rock-salt YbS (Fm-3m): theory against experiment

### TO phonon
| source | value | notes |
|---|---|---|
| measured | 203 cm⁻¹ | 77 K, IR |
| measured | 199 cm⁻¹ | IR |
| rev-vdW-DF2 | 230 cm⁻¹ | calculated |
| PBE0 | 185 cm⁻¹ | calculated |
| HSE06+D3 | 209 cm⁻¹ | calculated |
| PBE | 215 cm⁻¹ | calculated |
| rVV10 | 217 cm⁻¹ | calculated |
| r2SCAN | 226 cm⁻¹ | calculated |
| LAK | 212 cm⁻¹ | calculated |
| revPBE+D3 | 247 cm⁻¹ | calculated |
| revTPSS | 245 cm⁻¹ | calculated |
| vdW-DF3-opt2 | 233 cm⁻¹ | calculated |
| PBEsol | 241 cm⁻¹ | calculated |
| LDA | 254 cm⁻¹ | calculated |
| r2SCAN+rVV10 | 236 cm⁻¹ | calculated |
| BEEF-vdW | 194 cm⁻¹ | calculated |

### Density
| source | value | notes |
|---|---|---|
| measured | 7.38 g/cm³ | - |
| r2SCAN | 7.94 g/cm³ | calculated |
| r2SCAN+rVV10 | 8.08 g/cm³ | calculated |
| HSE06 | 7.33 g/cm³ | calculated |
| PBE | 7.548 g/cm³ | calculated |

### Band gap
| source | value | notes |
|---|---|---|
| measured | 1.0 eV | approximate value |
| measured | 0.98 eV | optical gap, optical spectroscopy |
| measured | 1.3 eV | - |
| measured | 1.1 eV | - |
| PBE+D3 | 0.00 eV | calculated |
| RPBE | 0.00 eV | calculated |
| PBEsol | 0.00 eV | calculated |
| HSE06 | 0.89 eV | calculated |
| PBEsol+SOC | 0.00 eV | calculated |
| LDA | 0.00 eV | calculated |
| PBE0 | 1.74 eV | calculated |
| vdW-DF3-opt2 | 0.00 eV | calculated |
| r2SCAN+D4 | 0.00 eV | calculated |
| PBE | 0.00 eV | calculated |
| r2SCAN with spin-orbit coupling, on the HSE06 structure | 0.00 eV | calculated |
| r2SCAN+rVV10, corrected for spin-orbit coupling | 0.00 eV | calculated |
| MS2 | 0.00 eV | calculated |
| PBE+D3(BJ)-ATM | 0.00 eV | calculated |